DFT results

Crystal; Symmetry; Case; Method; Remark; Result; lab value
B1 Re2; #140; (101)-oriented surface, t_film = 8.7 Å; WC; -; computed E_gap 0.0 eV; bulk B1 Re2 (hexagonal): band gap = 0 eV (a metal, no gap)
Al4 Cu1; #12; (001)-oriented surface, t_film = 11.9 Å; MACE-MPA-0 (machine-learned potential); -; specific surface energy 0.7 J m⁻²; -
Al2 As5 Ga2 In1; #8; -; PBE+D3; -; directionally averaged hole effective mass (harmonic mean) 0.094 m_0; -
Co2 Fe1 La4 Mn1 Si4; #121; -; DFT (PBEsol); -; "electronic density of states near the Fermi level (within about 0.4 eV) 0.744 states/eV per atom; mixing energy relative to La2MnCoSi2 and La2FeCoSi2 in the P-4m2 structure -1.323 meV atom⁻¹"; -
ordered InSb0.75As0.25; #215; neutral H interstitial, 32-atom cell, chemical potentials of the pure elements; PET-MAD-S 1.6 (machine-learned potential); -; E_form 0.8 eV; -
Re1 S4 Ta1; #6; atomically thin sheet, 2 ML; DFT (LDA); doubtful; ionization potential (IP) 5.3 eV; -
Co6 Ta1 W1; #187; -; DFT (LDA); -; electronic density of states near the Fermi level (within about 0.4 eV) 0.927 states/eV per atom; -
Ir; Cmcm; -; DFT (PBEsol); -; mean atomic volume 14 Å^3/atom; Ir (Fm-3m): volume = 14.15 Å³/atom (diffraction)
C1 O1 Y2; #166; (10-10)-oriented surface, t_film = 6.0 Å; DFT (PBE); -; electronic density of states near the Fermi level (within about 0.2 eV) 0.470 states/eV per atom; -
Lu1 Na1 O2; #141; (001)-oriented surface, t_film = 10.1 Å; DFT (PBE); doubtful; "slab thickness between the outermost nuclei 8.121 Å; minimum atomic pair distance r_min 2.080 Å"; -
Al3 In3 N8 Y2; #166; -; WC; doubtful: it includes the strain energy of another functional's geometry; mixing energy relative to YIn3N4 and YAl3N4 in the R-3m structure 71.06 meV atom⁻¹; -
epsilon-indium monoselenide; -; -; PBE+D3(BJ); -; formation enthalpy -0.5 eV atom⁻¹; InSe (phase not stated): formation enthalpy = -0.607 eV/atom (298 K)
Fe2 Mo1 Ti1; #123; (110)-oriented surface, t_film = 6.3 Å; DFT (PBE); -; specific surface energy 2.4 J m⁻²; -
TiSi2; -; (001) film, about 9 Å thick; DFT (PBE); -; electron work function 3.7 eV; -
Pb2 Pd1; #140; -; MACE-MPA-0 (machine-learned potential); -; formation enthalpy -0.2 eV atom⁻¹; -
ordered Mg0.25Zn0.75O; #8; (010)-oriented surface, t_film = 8.1 Å; PBE+D3(BJ); doubtful: it includes the strain energy of another functional's geometry; specific surface energy 1.4 J m⁻²; -